DFT results

Crystal  Symmetry  Case  Theory  Remark  Result  experiment
simple cubic germanium  No. 221  -  PET-OMAD-S (machine-learned potential)  -  average volume per atom 18.9 Å³/atom  Ge (Fd-3m): volume 22.64 Å³/atom (298 K, diffraction)
Ga$_2$S$_2$Se  No. 164  in the Al$_2$S$_2$Se lattice  PBE+D3(BJ)  without LO-TO splitting  highest optical phonon frequency at Γ 337 1/cm  -
BiRuLa2O6  R3  at 7.5 GPa  PBE  -  calculated band gap 0.00 eV  -
W3Re  Immm  -1.6% uniaxial strain along [010]  EAM (force field)  -  average volume per atom 15.1 Å³/atom  -
PtPd$_3$Se$_4$S$_4$  No. 2  +1.5% (001) biaxial strain  HSE06  doubtful: so small a gap may close between the k-points  calculated band gap 0.03 eV  -
ZrMoSe2Te2  Pm  on the lattice of TiMoSe2Te2  PBE+D3(BJ)  -  average distance from each atom to its closest neighbor 2.638 Å; mean Zr-site bond distance (CN = 6) 2.752 Å  -
strontium gallium tantalate  No. 87  [001] axis strained uniaxially by -3%  PBEsol  -  static ε$_r$ 30.4  unstrained Sr(Ga0.5Ta0.5)O3 (alloy, cubic): static permittivity 26.9
Hf$_2$PbBaO$_6$  No. 6  -  MACE-MPA-0 (machine-learned potential)  -  formation energy from the elements -3.13 eV/atom  -
Ga$_2$In$_3$YN$_6$  No. 156  in the YSc$_3$Ga$_2$N$_6$ lattice  r2SCAN0  -  calculated direct band gap 3.407 eV  -
PtSn$_2$S$_3$Se$_3$  No. 8  -  rVV10  -  average volume per atom 23.7 Å³/atom  -
Nb$_2$TaHfN$_4$  No. 10  at a pressure of 2.5 GPa  LAK  -  D(E) averaged from about 0.2 eV below to about 0.2 eV above E$_F$ 0.382 states/eV per atom  -
titania-II  -  -  PET-OMAD-S (machine-learned potential)  -  average volume per atom 10.1 Å³/atom  TiO2 (P42/mnm): volume 10.41 Å³/atom (diffraction)
Y2Ru2GeSi  Pmn21  -  RPBE  -  D(E) averaged from about 0.4 eV below to about 0.4 eV above E$_F$ 0.676 states/eV per atom  -
VCaPbO$_4$  No. 107  -  PET-OMat-S (machine-learned potential)  -  average volume per atom 13.5 Å³/atom  -
InGaNAs  P3m1  -  PET-OMat-S (machine-learned potential)  -  G$_{Hill}$ 36.00 GPa; polycrystalline Young's modulus (Hill) 93.78 GPa; elastic stiffness c11 142.9 GPa; elastic stiffness c12 52.61 GPa; elastic stiffness c13 38.60 GPa; elastic stiffness c33 166.5 GPa  -
MoHfN$_2$  No. 187  [1$\bar{1}$00] axis strained uniaxially by +1.6%  r²SCAN  -  calculated band gap 0.00 eV  -